Relaxed structures from a DFT study of interstitial Pd in YOF (R-3m)

They can include metastable forms and reference structures, such as a clean host or a free molecule. Learned potentials proposed many of the starting structures, and made any amorphous part.

A periodic cell (F22O22PdY22, charge -1, net moment 1 μB), relaxed in HSE06 with forces of up to 0.18 eV/Å left:
67
Lattice="7.5924 -6.5752 0 -7.5924 -2.1917 6.2998 -1.8981 -7.6711 -6.2998" pbc="T T T"
F -0.023 -8.789 -5.626
Y 3.791 -13.195 -4.572
Y -1.896 -9.869 -4.568
Y 1.88 -9.867 -4.57
O 3.791 -11.111 -4.073
O 1.772 -7.596 -4.072
O -0.03 -10.981 -4.021
O -1.902 -7.69 -4.004
Pd 3.817 -8.793 -3.064
O 0.009 -13.169 -2.304
O -5.685 -9.869 -2.28
O -1.91 -9.87 -2.303
O -3.801 -6.626 -2.298
O -0.04 -6.566 -2.289
O 1.773 -9.929 -2.237
O 5.802 -9.922 -2.235
Y -3.795 -10.953 -1.752
Y -0.028 -10.982 -1.741
Y 3.789 -11.037 -1.716
Y -5.694 -7.684 -1.735
Y -1.904 -7.681 -1.74
Y 1.853 -7.643 -1.73
Y 5.753 -7.63 -1.726
Y 0.022 -4.39 -1.743
F -5.717 -12.051 -0.682
F -1.875 -12.078 -0.695
F 1.916 -12.095 -0.696
F -7.566 -8.767 -0.684
F -3.788 -8.75 -0.69
F -0.036 -8.743 -0.671
F -1.927 -5.507 -0.68
F 1.86 -5.471 -0.676
F 0.027 -2.163 -0.688
F 3.775 -8.762 -0.507
F -3.781 -10.964 0.523
F -1.864 -14.246 0.66
F 0.041 -10.979 0.655
F 5.727 -7.674 0.675
F -5.669 -7.644 0.67
F -1.913 -7.632 0.686
F 1.869 -7.634 0.686
F -3.802 -4.418 0.687
F -0.026 -4.377 0.673
F 3.759 -4.405 0.663
Y -1.873 -12.06 1.718
Y 3.799 -8.775 1.745
Y -7.626 -8.749 1.731
Y -3.794 -8.748 1.734
Y 0.039 -8.737 1.728
Y -5.688 -5.481 1.737
Y -1.903 -5.479 1.735
Y 1.9 -5.479 1.735
O -1.757 -9.786 2.229
O 1.916 -9.858 2.294
O -7.566 -6.572 2.283
O 3.784 -6.596 2.293
O -3.793 -6.544 2.296
O -0.003 -6.548 2.297
O -1.904 -3.285 2.277
O 0.049 -8.733 4.011
O -5.692 -5.46 3.997
O -1.886 -5.463 4.003
O -3.789 -8.626 4.072
Y 0.007 -6.563 4.556
Y -3.794 -6.533 4.563
Y -5.685 -3.283 4.562
F -1.852 -7.654 5.625

A periodic cell (F22O22PdY22, charge -2), relaxed in HSE06:
67
Lattice="7.5924 -6.5752 0 -7.5924 -2.1917 6.2998 -1.8981 -7.6711 -6.2998" pbc="T T T"
F 0.125 -8.63 -5.705
F 1.826 -11.943 -5.501
Y 1.926 -9.797 -4.561
Y 3.81 -13.045 -4.539
Y -1.901 -9.83 -4.543
O 3.774 -10.899 -3.97
O -0.008 -10.818 -4.021
O -1.898 -7.62 -4.028
O 1.887 -7.618 -3.998
O 0.128 -12.949 -2.386
O -1.895 -9.779 -2.284
O 1.911 -9.789 -2.295
O -3.773 -6.544 -2.269
O 0.006 -6.521 -2.303
O 5.576 -9.99 -2.234
O -5.674 -9.815 -2.237
Y -1.757 -13.848 -1.751
Y 0.04 -10.804 -1.767
Y 5.581 -7.839 -1.829
Y 0.026 -4.249 -1.845
Y 3.743 -10.971 -1.699
Y -3.794 -10.877 -1.715
Y -5.666 -7.627 -1.743
Y -1.854 -7.596 -1.708
Y 1.874 -7.598 -1.722
F -5.656 -12.103 -0.71
F 1.902 -12.003 -0.674
F 3.743 -8.753 -0.656
F -3.757 -8.71 -0.69
F 0.028 -8.695 -0.719
F -1.855 -5.492 -0.652
F -1.831 -11.853 -0.64
F 1.936 -5.484 -0.649
F 0.124 -14.775 -0.504
F 0.271 -2.443 -0.479
F 5.336 -5.585 -0.445
F 0.067 -10.876 0.607
F 5.76 -7.82 0.633
F -2.053 -14.074 0.671
F -3.848 -10.924 0.654
F -1.819 -7.658 0.698
F -5.521 -7.553 0.727
F 1.908 -7.636 0.733
F -3.72 -4.392 0.672
F 0.019 -4.478 0.793
Y -7.58 -8.774 1.717
Y -3.815 -8.691 1.727
Y 3.874 -8.718 1.741
Y 1.926 -5.446 1.703
Y -1.77 -11.967 1.825
Y -1.838 -5.494 1.754
Y -5.753 -5.432 1.773
Y 0.041 -8.918 1.986
O -2.037 -9.797 2.242
O 2.113 -9.826 2.248
O -7.588 -6.669 2.199
O -3.674 -6.551 2.312
O 3.857 -6.549 2.292
O -1.865 -3.272 2.341
O 0.068 -6.582 2.388
O 0.023 -10.859 3.238
O -3.832 -8.789 3.976
O -5.525 -5.698 3.967
O -1.84 -5.398 4.057
Y -5.598 -3.563 4.452
Y -3.678 -6.638 4.553
Pd 0.023 -8.617 5.192

A periodic cell (F22O22PdY22, charge +2, net moment 2 μB), relaxed in HSE06 with forces of up to 0.15 eV/Å left:
67
Lattice="7.5924 -6.5752 0 -7.5924 -2.1917 6.2998 -1.8981 -7.6711 -6.2998" pbc="T T T"
F 0.008 -8.744 -5.608
Y 1.805 -9.919 -4.711
Y 3.804 -13.132 -4.532
Y -1.898 -9.854 -4.538
O 0.017 -10.943 -3.992
O 3.809 -10.828 -4.005
O 2.005 -7.723 -4.008
O -1.873 -7.647 -3.986
Pd 3.806 -8.758 -3.143
O 0.014 -13.13 -2.304
O -5.684 -9.862 -2.264
O -1.879 -9.861 -2.293
O 2.014 -9.795 -2.277
O 5.607 -9.792 -2.278
O 3.804 -6.687 -2.28
O -3.79 -6.556 -2.303
O 0.02 -6.554 -2.295
Y -3.783 -10.951 -1.76
Y 0.025 -10.945 -1.755
Y -5.71 -7.674 -1.752
Y -1.886 -7.674 -1.757
Y 0.001 -4.355 -1.733
Y 3.806 -11.075 -1.578
Y 1.8 -7.598 -1.584
Y 5.808 -7.597 -1.575
F -5.739 -12.104 -0.716
F -1.824 -12.064 -0.712
F 1.889 -12.045 -0.68
F 0.004 -8.772 -0.691
F -7.594 -8.749 -0.685
F -3.778 -8.692 -0.713
F -1.871 -5.469 -0.689
F 1.917 -5.456 -0.69
F 0.011 -2.197 -0.677
F 3.818 -8.754 -0.508
F -3.797 -10.955 0.522
F -1.897 -14.252 0.704
F 0.016 -10.935 0.705
F -5.701 -7.663 0.704
F -1.869 -7.661 0.694
F 1.845 -7.644 0.726
F 5.76 -7.604 0.731
F -3.794 -4.44 0.728
F 0.023 -4.383 0.7
F 3.82 -4.393 0.705
Y -1.78 -12.109 1.598
Y -3.786 -8.633 1.592
Y -7.573 -8.777 1.748
Y -0.005 -8.762 1.769
Y 3.804 -8.758 1.774
Y -5.686 -5.458 1.771
Y -1.862 -5.458 1.766
Y 1.901 -5.48 1.761
O -1.994 -9.912 2.291
O 1.899 -9.846 2.307
O -7.592 -6.578 2.31
O -3.782 -6.577 2.317
O 0.006 -6.578 2.318
O 3.809 -6.571 2.303
O -1.888 -3.27 2.279
O 0.004 -8.764 4.007
O -5.699 -5.485 4
O -1.891 -5.466 4.011
Y -3.783 -6.575 4.547
Y 0.018 -6.555 4.553
Y -5.674 -3.279 4.553
F -1.901 -7.643 5.61

A periodic cell (F22O22PdY22, charge +4), relaxed in DD-RSH-CAM with forces of up to 0.11 eV/Å left:
67
Lattice="7.5924 -6.5752 0 -7.5924 -2.1917 6.2998 -1.8981 -7.6711 -6.2998" pbc="T T T"
F 0.019 -8.707 -5.599
Y 1.792 -9.916 -4.813
Y 3.776 -13.198 -4.539
Y -1.891 -9.875 -4.538
O 0.055 -10.921 -3.961
O 3.791 -10.58 -4.019
O -1.885 -7.651 -3.986
Pd 3.797 -8.767 -3.152
O -0.002 -13.141 -2.319
O -5.711 -9.863 -2.256
O -1.89 -9.861 -2.305
O 2.23 -9.679 -2.282
O 5.368 -9.678 -2.287
O 3.802 -6.954 -2.288
O 0.074 -6.587 -2.34
O -3.801 -6.507 -2.341
Y -0.042 -10.983 -1.752
Y -3.799 -10.945 -1.8
Y -5.735 -7.678 -1.765
Y -1.882 -7.675 -1.78
Y 0.079 -4.415 -1.72
Y 3.8 -11.086 -1.481
Y 1.809 -7.615 -1.496
Y 5.801 -7.618 -1.491
F -1.808 -12.094 -0.756
F -3.792 -8.63 -0.769
F 1.842 -11.996 -0.687
F 0.048 -8.825 -0.741
F -7.664 -8.744 -0.697
F 1.992 -5.469 -0.725
F -1.833 -5.446 -0.728
F -0.021 -2.256 -0.707
F 3.804 -8.768 -0.405
F -3.801 -10.952 0.402
F -1.99 -14.257 0.721
F -0.044 -10.903 0.739
F -5.757 -7.702 0.725
F -1.839 -7.73 0.683
F 0.075 -4.407 0.695
F 3.871 -4.38 0.735
F 1.81 -7.631 0.754
F 5.787 -7.597 0.758
F -3.798 -4.517 0.764
Y -1.805 -12.112 1.494
Y -3.797 -8.639 1.477
Y -7.666 -8.738 1.718
Y 0.043 -8.743 1.748
Y 3.802 -8.78 1.796
Y -5.708 -5.475 1.778
Y -1.855 -5.472 1.761
Y 1.905 -5.477 1.775
O -5.37 -10.047 2.281
O -2.227 -10.047 2.278
O 1.892 -9.864 2.301
O -7.663 -6.565 2.339
O -3.788 -6.643 2.337
O 0.004 -6.585 2.316
O 3.804 -6.588 2.304
O -1.879 -3.287 2.252
O -0.053 -8.804 3.958
O -5.703 -5.499 3.984
O -1.903 -5.466 3.992
Y -0.004 -6.577 4.523
Y -3.773 -6.528 4.536
Y -5.7 -3.275 4.534
F -3.884 -4.457 5.538
F -1.972 -7.675 5.56

A periodic cell (F22O22PdY22, charge +3, net moment 1 μB), relaxed in DD-RSH-CAM with forces of up to 0.10 eV/Å left:
67
Lattice="7.5924 -6.5752 0 -7.5924 -2.1917 6.2998 -1.8981 -7.6711 -6.2998" pbc="T T T"
F 1.978 -12.025 -5.556
F -0.012 -8.749 -5.633
Y 1.791 -9.866 -4.768
Y 3.79 -13.183 -4.549
Y -1.895 -9.872 -4.539
O 0.049 -10.922 -3.964
O 3.817 -10.617 -3.988
O -1.88 -7.664 -3.986
Pd 3.797 -8.767 -3.152
O -0.008 -13.138 -2.316
O -5.703 -9.856 -2.267
O -1.895 -9.873 -2.299
O 2.181 -9.669 -2.314
O 3.778 -6.916 -2.316
O 0.007 -6.554 -2.295
O -3.799 -6.509 -2.347
O 5.634 -9.836 -2.233
Y -3.801 -10.95 -1.782
Y -0.029 -10.974 -1.751
Y -5.725 -7.666 -1.769
Y -1.898 -7.676 -1.77
Y 0.01 -4.37 -1.734
Y 1.773 -7.586 -1.566
Y 3.842 -11.06 -1.525
Y 5.803 -7.667 -1.535
F -3.79 -8.646 -0.76
F -1.825 -12.08 -0.72
F 1.86 -11.959 -0.724
F 0.031 -8.816 -0.742
F -7.646 -8.746 -0.697
F -1.88 -5.523 -0.652
F 1.995 -5.465 -0.71
F 0.015 -2.209 -0.671
F 3.87 -8.811 -0.455
F -3.868 -10.914 0.451
F -5.71 -7.627 0.649
F -1.993 -14.261 0.707
F -0.028 -10.91 0.739
F -1.858 -7.767 0.72
F 1.827 -7.645 0.717
F 5.776 -7.603 0.749
F 0.056 -4.404 0.693
F -3.8 -4.504 0.756
Y -3.839 -8.665 1.521
Y -1.771 -12.139 1.562
Y -7.6 -8.78 1.731
Y 0.031 -8.751 1.748
Y 3.804 -8.775 1.779
Y -5.692 -5.474 1.767
Y -1.865 -5.484 1.765
Y 1.905 -5.474 1.761
O -5.632 -9.889 2.23
O -2.179 -10.056 2.311
O 1.897 -9.853 2.295
O -7.596 -6.597 2.292
O -3.791 -6.641 2.343
O 0.01 -6.588 2.313
O 3.802 -6.58 2.29
O -1.887 -3.294 2.263
O -0.047 -8.804 3.961
O -5.709 -5.487 3.982
O -1.901 -5.474 4.006
Y -0.004 -6.58 4.535
Y -3.788 -6.543 4.545
Y -5.695 -3.279 4.536
F -3.875 -4.451 5.547
F -1.976 -7.7 5.553

A periodic cell (F22O22PdY22, charge +2), relaxed in DD-RSH-CAM:
67
Lattice="7.5924 -6.5752 0 -7.5924 -2.1917 6.2998 -1.8981 -7.6711 -6.2998" pbc="T T T"
F -0.032 -8.761 -5.644
F 1.988 -11.991 -5.547
Y 1.799 -9.792 -4.718
Y 3.787 -13.149 -4.54
Y -1.898 -9.858 -4.53
O 0.052 -10.909 -3.968
O -1.908 -7.662 -3.977
O 3.865 -10.637 -3.943
Pd 3.805 -8.757 -3.142
O 2.139 -9.636 -2.35
O -0.001 -13.122 -2.302
O -1.89 -9.872 -2.289
O -5.687 -9.84 -2.268
O 3.746 -6.876 -2.341
O -3.798 -6.498 -2.331
O -0.046 -6.536 -2.257
O 5.831 -9.949 -2.173
Y -3.79 -10.946 -1.759
Y -1.913 -7.672 -1.752
Y -5.707 -7.646 -1.761
Y -0.003 -10.95 -1.748
Y 0.064 -4.374 -1.71
Y 3.907 -11.018 -1.562
Y 5.814 -7.723 -1.568
Y 1.744 -7.566 -1.643
F -1.826 -12.054 -0.673
F 1.889 -11.908 -0.743
F 0.022 -8.801 -0.733
F -7.632 -8.731 -0.689
F -3.783 -8.655 -0.746
F 2.01 -5.465 -0.69
F -1.917 -5.579 -0.582
F 0.051 -2.18 -0.643
F 3.931 -8.836 -0.479
F -3.909 -10.869 0.494
F -5.655 -7.553 0.596
F -1.991 -14.242 0.707
F -0.003 -10.906 0.748
F 1.845 -7.653 0.688
F 5.767 -7.606 0.749
F 0.059 -4.401 0.704
F -1.869 -7.799 0.759
F -3.789 -4.477 0.76
Y -3.887 -8.69 1.576
Y -1.724 -12.141 1.659
Y -7.636 -8.758 1.724
Y 0.024 -8.758 1.762
Y 3.811 -8.762 1.773
Y -5.659 -5.461 1.765
Y -1.865 -5.486 1.775
Y 1.912 -5.463 1.768
O -5.811 -9.76 2.186
O 1.912 -9.836 2.302
O -7.525 -6.596 2.272
O -3.774 -6.634 2.345
O 0.021 -6.585 2.317
O 3.802 -6.563 2.288
O -1.885 -3.293 2.283
O -2.12 -10.071 2.366
O -0.03 -8.8 3.981
O -5.662 -5.471 3.992
O -1.885 -5.474 4.026
Y 0.005 -6.574 4.547
Y -5.675 -3.276 4.544
Y -3.767 -6.56 4.554
F -1.961 -7.718 5.557
F -3.849 -4.43 5.566

A periodic cell (F22O22PdY22, charge +1, net moment 1 μB), relaxed in DD-RSH-CAM with forces of up to 0.17 eV/Å left:
67
Lattice="7.5924 -6.5752 0 -7.5924 -2.1917 6.2998 -1.8981 -7.6711 -6.2998" pbc="T T T"
F 0.004 -8.626 -5.649
Y 3.785 -13.143 -4.548
Y -2.004 -9.802 -4.516
Y 1.995 -9.805 -4.513
O -0.006 -10.952 -4.173
O 3.805 -10.944 -3.99
O -1.926 -7.666 -3.989
O 1.916 -7.666 -3.977
O 0 -13.107 -2.306
O -1.886 -9.875 -2.304
O 1.872 -9.882 -2.299
O 5.681 -9.882 -2.312
O -5.702 -9.847 -2.307
O -3.815 -6.573 -2.302
O -0.022 -6.584 -2.325
Y 5.7 -7.682 -1.755
Y -0.101 -4.445 -1.791
Y -3.804 -10.963 -1.736
Y -0.009 -10.954 -1.739
Y 3.789 -10.967 -1.733
Y -5.686 -7.662 -1.734
Y -1.911 -7.672 -1.737
Y 1.895 -7.672 -1.736
F -1.916 -12.057 -0.696
F 1.9 -12.058 -0.651
F -5.579 -11.997 -0.656
F -3.787 -8.777 -0.705
F -0.007 -8.75 -0.698
F 3.782 -8.772 -0.711
F -7.597 -8.704 -0.74
F 1.89 -5.625 -0.652
F -1.937 -5.511 -0.732
F -0.11 -2.125 -0.655
Pd 1.896 -3.29 -0.001
F -0.006 -10.96 0.647
F -1.889 -14.245 0.708
F -3.761 -10.932 0.729
F -5.692 -7.692 0.695
F -1.911 -7.666 0.702
F 1.898 -7.739 0.739
F 5.64 -7.653 0.728
F 3.904 -4.451 0.651
F -3.783 -4.385 0.694
F -0.122 -4.442 0.651
Y -1.895 -12.05 1.73
Y -7.594 -8.771 1.733
Y -3.787 -8.771 1.734
Y -0.013 -8.78 1.731
Y 3.79 -8.775 1.738
Y -5.69 -5.489 1.735
Y -1.895 -5.479 1.733
Y 1.895 -5.596 1.788
O -1.883 -9.87 2.299
O 1.893 -9.911 2.304
O -7.571 -6.56 2.296
O -3.813 -6.567 2.3
O 0.003 -6.594 2.303
O 3.779 -6.589 2.32
O -1.916 -3.28 2.32
O -3.773 -8.776 3.986
O 0.013 -8.757 3.976
O -1.885 -5.492 3.978
O -5.692 -5.492 4.171
Y -3.695 -6.64 4.513
Y -5.696 -3.176 4.51
Y 0.001 -6.571 4.559
F -1.848 -7.696 5.57

A periodic cell (F22O22PdY22), relaxed in DD-RSH-CAM:
67
Lattice="7.5924 -6.5752 0 -7.5924 -2.1917 6.2998 -1.8981 -7.6711 -6.2998" pbc="T T T"
F 0.007 -8.542 -5.624
Y -1.97 -9.824 -4.556
Y 1.965 -9.829 -4.556
Y 3.793 -13.158 -4.544
O -0.006 -10.951 -4.094
O 3.808 -10.945 -3.992
O -1.917 -7.673 -3.989
O 1.918 -7.67 -3.981
O -0.007 -13.108 -2.318
O -1.879 -9.866 -2.311
O 1.879 -9.892 -2.311
O 5.68 -9.881 -2.309
O -5.705 -9.843 -2.302
O -3.822 -6.58 -2.308
O -0.024 -6.58 -2.321
Y -0.005 -10.957 -1.754
Y 1.897 -7.692 -1.75
Y 5.694 -7.667 -1.759
Y -3.785 -10.951 -1.749
Y 3.788 -10.968 -1.743
Y -5.706 -7.66 -1.743
Y -1.91 -7.675 -1.745
Y -0.071 -4.422 -1.747
F -7.599 -8.685 -0.752
F -1.959 -5.523 -0.752
F -1.912 -12.055 -0.699
F 1.898 -12.062 -0.665
F -5.502 -11.952 -0.684
F -3.789 -8.774 -0.704
F -0.003 -8.752 -0.704
F 3.782 -8.774 -0.715
F 1.89 -5.71 -0.678
F -0.186 -2.08 -0.678
Pd 1.895 -3.291 0.001
F -1.889 -14.242 0.712
F -0.004 -10.956 0.663
F -3.742 -10.923 0.748
F 1.899 -7.758 0.75
F -5.696 -7.69 0.7
F -1.91 -7.67 0.702
F 5.622 -7.643 0.748
F -0.204 -4.484 0.676
F 3.985 -4.491 0.672
F -3.786 -4.386 0.696
Y -1.894 -12.05 1.74
Y -7.595 -8.751 1.747
Y -3.788 -8.768 1.742
Y 0.007 -8.782 1.74
Y 1.891 -5.555 1.745
Y -1.915 -5.491 1.746
Y 3.785 -8.772 1.751
Y -5.694 -5.486 1.75
O -1.877 -9.863 2.305
O 1.901 -9.911 2.316
O -7.578 -6.551 2.308
O -3.821 -6.576 2.307
O 0.006 -6.596 2.298
O 3.764 -6.586 2.32
O -1.915 -3.276 2.321
O -3.781 -8.769 3.986
O 0.028 -8.759 3.974
O -1.886 -5.496 3.978
O -5.693 -5.494 4.093
Y 0.007 -6.575 4.546
Y -3.731 -6.619 4.553
Y -5.692 -3.218 4.553
F -1.829 -7.707 5.55

A periodic cell (F22O22PdY22, charge -1, net moment 1 μB), relaxed in DD-RSH-CAM:
67
Lattice="7.5924 -6.5752 0 -7.5924 -2.1917 6.2998 -1.8981 -7.6711 -6.2998" pbc="T T T"
F -0.025 -8.79 -5.626
Y 3.792 -13.195 -4.572
Y -1.896 -9.869 -4.569
Y 1.875 -9.869 -4.573
O 3.792 -11.112 -4.066
O 1.769 -7.595 -4.066
O -0.032 -10.982 -4.02
O -1.902 -7.69 -4.002
Pd 3.816 -8.792 -3.064
O 0.01 -13.169 -2.305
O -5.685 -9.87 -2.283
O -1.91 -9.871 -2.304
O -3.801 -6.627 -2.298
O -0.042 -6.565 -2.289
O 1.774 -9.929 -2.24
O 5.802 -9.922 -2.239
Y -3.795 -10.954 -1.751
Y -0.027 -10.982 -1.741
Y 3.79 -11.044 -1.713
Y -5.693 -7.686 -1.735
Y -1.905 -7.681 -1.738
Y 1.847 -7.639 -1.727
Y 5.76 -7.627 -1.722
Y 0.021 -4.39 -1.742
F -5.719 -12.052 -0.685
F -1.872 -12.079 -0.698
F 1.919 -12.097 -0.699
F -7.564 -8.768 -0.685
F -3.788 -8.75 -0.693
F -0.038 -8.741 -0.671
F -1.93 -5.508 -0.68
F 1.856 -5.471 -0.677
F 0.027 -2.161 -0.689
F 3.774 -8.762 -0.509
F -3.781 -10.965 0.521
F -1.861 -14.246 0.66
F 0.043 -10.981 0.654
F 5.729 -7.673 0.676
F -5.668 -7.642 0.67
F -1.913 -7.631 0.687
F 1.867 -7.633 0.688
F -3.803 -4.418 0.688
F -0.028 -4.376 0.674
F 3.758 -4.407 0.663
Y -1.868 -12.064 1.716
Y 3.799 -8.775 1.742
Y -7.626 -8.748 1.73
Y -3.795 -8.743 1.732
Y 0.039 -8.736 1.727
Y -5.687 -5.481 1.736
Y -1.903 -5.479 1.734
Y 1.899 -5.48 1.734
O -1.755 -9.787 2.236
O 1.917 -9.857 2.294
O -7.564 -6.573 2.284
O 3.786 -6.596 2.293
O -3.793 -6.542 2.298
O -0.004 -6.548 2.298
O -1.905 -3.284 2.278
O 0.049 -8.732 4.011
O -5.693 -5.461 3.996
O -1.887 -5.463 4.002
O -3.788 -8.626 4.07
Y 0.009 -6.562 4.556
Y -3.795 -6.533 4.563
Y -5.684 -3.283 4.562
F -1.849 -7.654 5.624

A periodic cell (F22O22PdY22, charge -2), relaxed in DD-RSH-CAM:
67
Lattice="7.5924 -6.5752 0 -7.5924 -2.1917 6.2998 -1.8981 -7.6711 -6.2998" pbc="T T T"
F 0.127 -8.628 -5.7
F 1.817 -11.938 -5.491
Y 1.923 -9.795 -4.562
Y 3.805 -13.042 -4.538
Y -1.903 -9.832 -4.543
O 3.769 -10.9 -3.969
O -0.01 -10.813 -4.017
O -1.898 -7.617 -4.033
O 1.89 -7.616 -3.998
O 0.122 -12.948 -2.384
O -1.897 -9.779 -2.285
O 1.911 -9.789 -2.296
O -3.775 -6.541 -2.269
O 0.008 -6.52 -2.304
O 5.576 -9.983 -2.238
O -5.674 -9.817 -2.237
Y -1.755 -13.849 -1.756
Y 0.041 -10.802 -1.77
Y 5.581 -7.838 -1.832
Y 0.027 -4.243 -1.848
Y 3.746 -10.97 -1.702
Y -3.796 -10.876 -1.717
Y -5.668 -7.625 -1.74
Y -1.854 -7.594 -1.712
Y 1.875 -7.598 -1.724
F -5.664 -12.102 -0.717
F 1.907 -11.999 -0.678
F 3.75 -8.752 -0.662
F -3.759 -8.71 -0.694
F 0.028 -8.697 -0.737
F -1.855 -5.496 -0.654
F -1.828 -11.86 -0.649
F 1.94 -5.488 -0.647
F 0.129 -14.757 -0.491
F 0.275 -2.451 -0.475
F 5.317 -5.579 -0.429
F -3.856 -10.924 0.645
F 0.068 -10.881 0.605
F 5.756 -7.829 0.635
F -2.055 -14.071 0.673
F -1.822 -7.657 0.691
F 1.915 -7.636 0.73
F -5.511 -7.55 0.733
F -3.715 -4.391 0.665
F 0.02 -4.479 0.802
Y -7.575 -8.772 1.719
Y -3.81 -8.693 1.725
Y 3.872 -8.72 1.741
Y 1.925 -5.444 1.702
Y -1.768 -11.971 1.824
Y -1.836 -5.494 1.751
Y -5.751 -5.435 1.771
Y 0.042 -8.929 1.982
O -2.039 -9.805 2.243
O -7.586 -6.668 2.202
O 2.116 -9.835 2.25
O -3.665 -6.556 2.315
O 3.854 -6.55 2.297
O -1.867 -3.271 2.341
O 0.07 -6.572 2.386
O 0.024 -10.861 3.235
O -3.83 -8.791 3.975
O -5.524 -5.694 3.964
O -1.835 -5.397 4.058
Y -5.607 -3.567 4.451
Y -3.679 -6.639 4.554
Pd 0.018 -8.617 5.236

A periodic cell (F22O22PdY22, charge +2, net moment 2 μB), relaxed in DD-RSH-CAM:
67
Lattice="7.5924 -6.5752 0 -7.5924 -2.1917 6.2998 -1.8981 -7.6711 -6.2998" pbc="T T T"
F 0.011 -8.747 -5.605
Y 1.81 -9.916 -4.713
Y 3.806 -13.13 -4.535
Y -1.901 -9.854 -4.536
O 0.023 -10.94 -3.992
O 3.809 -10.816 -4.008
O 2.016 -7.729 -4.01
O -1.871 -7.647 -3.985
Pd 3.806 -8.758 -3.143
O 0.017 -13.129 -2.307
O -5.683 -9.863 -2.27
O -1.877 -9.861 -2.295
O 2.025 -9.788 -2.274
O 5.596 -9.786 -2.276
O 3.804 -6.7 -2.277
O 0.024 -6.557 -2.296
O -3.79 -6.549 -2.305
Y -3.783 -10.951 -1.754
Y 0.026 -10.945 -1.754
Y -5.71 -7.677 -1.754
Y -1.887 -7.676 -1.758
Y -0.002 -4.355 -1.733
Y 3.806 -11.068 -1.576
Y 1.805 -7.599 -1.58
Y 5.802 -7.599 -1.572
F -5.744 -12.106 -0.715
F -1.819 -12.067 -0.71
F 1.894 -12.044 -0.683
F 0.006 -8.769 -0.694
F -7.593 -8.75 -0.687
F -3.779 -8.686 -0.713
F -1.876 -5.47 -0.693
F 1.915 -5.459 -0.692
F 0.009 -2.194 -0.68
F 3.817 -8.754 -0.503
F -3.797 -10.954 0.518
F -1.895 -14.249 0.706
F 0.015 -10.939 0.709
F -5.696 -7.662 0.707
F -1.873 -7.663 0.698
F 1.84 -7.641 0.725
F 5.765 -7.601 0.73
F -3.793 -4.446 0.728
F 0.022 -4.383 0.701
F 3.818 -4.39 0.709
Y -1.785 -12.108 1.594
Y -3.786 -8.639 1.59
Y -7.57 -8.777 1.747
Y -0.006 -8.763 1.768
Y 3.803 -8.757 1.768
Y -5.685 -5.456 1.773
Y -1.862 -5.455 1.768
Y 1.898 -5.484 1.762
O -2.004 -9.919 2.288
O 1.898 -9.847 2.309
O -7.596 -6.575 2.31
O -3.782 -6.583 2.32
O 0.003 -6.578 2.321
O 3.811 -6.57 2.304
O -1.888 -3.27 2.284
O -0.002 -8.767 4.007
O -5.701 -5.485 3.999
O -1.893 -5.467 4.01
Y -3.786 -6.578 4.55
Y 0.02 -6.553 4.552
Y -5.671 -3.278 4.551
F -1.9 -7.647 5.606

A periodic cell (F22O22PdY22, charge +4), relaxed in r2SCAN:
67
Lattice="7.5924 -6.5752 0 -7.5924 -2.1917 6.2998 -1.8981 -7.6711 -6.2998" pbc="T T T"
F 0.013 -8.716 -5.617
Y 1.782 -9.928 -4.813
Y 3.779 -13.175 -4.535
Y -1.896 -9.87 -4.545
O 0.046 -10.925 -3.983
O 3.794 -10.653 -4.004
O 2.159 -7.82 -4.005
O -1.883 -7.648 -3.994
Pd 3.797 -8.767 -3.152
O 0 -13.135 -2.311
O -5.706 -9.866 -2.251
O -1.886 -9.865 -2.296
O 2.165 -9.715 -2.299
O 5.435 -9.713 -2.299
O 3.8 -6.88 -2.301
O 0.06 -6.579 -2.322
O -3.8 -6.515 -2.317
Y -3.796 -10.952 -1.791
Y -0.021 -10.97 -1.756
Y -5.736 -7.679 -1.758
Y -1.884 -7.68 -1.772
Y 0.054 -4.396 -1.721
Y 3.798 -11.096 -1.484
Y 1.791 -7.606 -1.501
Y 5.811 -7.606 -1.491
F -1.821 -12.082 -0.755
F -3.794 -8.654 -0.766
F 1.843 -12.008 -0.675
F 0.035 -8.819 -0.72
F -7.655 -8.747 -0.689
F -1.838 -5.454 -0.708
F 1.972 -5.462 -0.71
F -0.013 -2.245 -0.688
F 3.802 -8.769 -0.46
F -3.799 -10.954 0.456
F -1.969 -14.264 0.707
F -0.031 -10.908 0.717
F -5.752 -7.694 0.705
F -1.84 -7.717 0.67
F 0.065 -4.404 0.687
F 3.858 -4.392 0.714
F 1.823 -7.644 0.752
F 5.769 -7.6 0.759
F -3.797 -4.496 0.762
Y -1.788 -12.12 1.498
Y -3.795 -8.63 1.479
Y -7.643 -8.755 1.718
Y 0.023 -8.755 1.753
Y 3.799 -8.774 1.787
Y -5.706 -5.469 1.769
Y -1.853 -5.471 1.754
Y 1.902 -5.482 1.765
O -1.884 -3.284 2.247
O -2.163 -10.01 2.295
O 1.889 -9.86 2.292
O -7.65 -6.572 2.319
O -3.789 -6.635 2.313
O 0.002 -6.591 2.308
O 3.805 -6.582 2.296
O -0.044 -8.802 3.98
O -5.706 -5.503 3.991
O -1.904 -5.472 4
Y -3.776 -6.551 4.532
Y -0.001 -6.574 4.533
Y -5.694 -3.28 4.541
F -3.867 -4.454 5.537
F -1.957 -7.663 5.582
